First-principles data

| crystal | symmetry | case | experiment | theory | remark | atomic volume [Å3/atom] |
|---|---|---|---|---|---|---|
| SnPbNF | Amm2 | - | - | rev-vdW-DF2 | - | 19.2 |
| MnGeO3 ilmenite | - | at 5 GPa | MnGeO3 (Pbca) at ambient pressure: volume = 12.20 Å³/atom (diffraction) | rigid-ion Morse (force field) | - | 10.2 |
| Pd4SnTe5Se5 | P3m1 | uniaxially strained by -2.25% along [1-100] | - | rev-vdW-DF2 | - | 23.2 |
| ScInN2 | R-3m | -4.5% uniaxial strain along [0001] | - | RPBE | - | 12.2 |
| GaB3N3As | Pmm2 | - | - | MACE-MPA-0+D3(BJ) (machine-learned potential) | - | 12.3 |
| SnHfS4 | P2/m | - | - | PBE+D3(BJ) | - | 22.2 |
| ZnPb2SeTe2 | P-3m1 | - | - | PET-OMat-S (machine-learned potential) | - | 29.6 |
| NiPt3Si4 | Pm | ε_biax = -1% in the (001) plane | - | MACE-MPA-0 (machine-learned potential) | - | 14.4 |
| Pb2SSe | R-3m | - | - | r²SCAN | - | 28.0 |
| YAl2 | Fd-3m | +0.5% biaxial strain in the (001) plane | - | PET-MAD-S 1.6 (machine-learned potential) | - | 20.4 |
| Nb2LiO5 | Cmmm | uniaxially strained by +2.25% along [010] | - | GGA-PBEsol | - | 12.2 |
| BaSrTiSnO6 | Pmmm | - | - | GGA-PBE | - | 13.4 |
| Ta2O5 | Pmm2 | ε_biax = -1% in the (001) plane | unstrained Ta2O5 (Pmmm): volume = 12.73 Å³/atom (diffraction) | PET-OMAD-S+D3(BJ) (machine-learned potential) | - | 12.1 |
| Ni3CoSi8 | Pm-3m | ε_biax = -1% in the (111) plane | - | PET-OMat-S (machine-learned potential) | - | 13.0 |
| NbTiSiGe | Pmmm | - | - | GGA-PBEsol | - | 15.6 |
| hcp La | P63/mmc | - | La (Fm-3m): volume = 37.03 Å³/atom (diffraction) | LDA | - | 35.3 |
| ZrTaCa2O6 | P4/mmm | at 2.5 GPa | - | SevenNet-l3i5 (machine-learned potential) | - | 13.5 |
| TaMoCo6 | P-6m2 | -2.25% biaxial strain in the (0001) plane | - | GGA-PBEsol | - | 10.9 |
| Al2NiCo | Pm | ε_biax = +1.6% in the (001) plane | - | GGA-PBEsol | - | 12.3 |
| ZrSiO4 | F-43m | - | ZrSiO4 (I41/amd): volume = 10.95 Å³/atom (diffraction) | AM05 | - | 23.4 |
| Ti2NbW3Al10 | P4mm | -1.5% biaxial strain in the (110) plane | - | PET-OMAD-S (machine-learned potential) | - | 14.9 |
| Al2Ga2N2AsP | P2 | - | - | r²SCAN | - | 15.6 |
| AlInCdO4 | R3m | ε_biax = +0.75% in the (0001) plane | - | SevenNet-l3i5 (machine-learned potential) | - | 12.8 |
| Al2CoFe | Fm-3m | - | - | MACE-MPA-0 (machine-learned potential) | - | 11.6 |
| AgInS2 | Fdd2 | - | AgInS2 (R-3m): volume = 19.76 Å³/atom (diffraction) | GGA-PBE | doubtful: it relaxed to a cell whose proportions differ from the given one's by over 8% | 25.2 |
| ordered Sc0.5Al0.5N | P4/mmm | ε_biax = -1.6% in the (110) plane | - | GGA-PBEsol | - | 9.7 |
| PdNi2In3 | R3m | at 4 GPa | - | GGA-PBE | - | 18.3 |
| Al2GaInSe6 | R3 | uniaxially strained by +1% along [11-20] | - | GGA-PBEsol | - | 21.8 |
| ReMo3S6Se2 | Cm | ε_biax = -1.5% in the (100) plane | - | PBE+D3(BJ) | - | 17.3 |
| ordered SnSe0.5Te0.5 | P4/mmm | - | - | GGA-PBEsol | - | 28.8 |
| α-quartz GeO2 | - | - | volume = 13.53 Å³/atom (diffraction) | GGA-PBE | - | 14.4 |
| NbTa2Si6 | C222 | ε_biax = -2% in the (001) plane | - | GGA-PBE | - | 14.2 |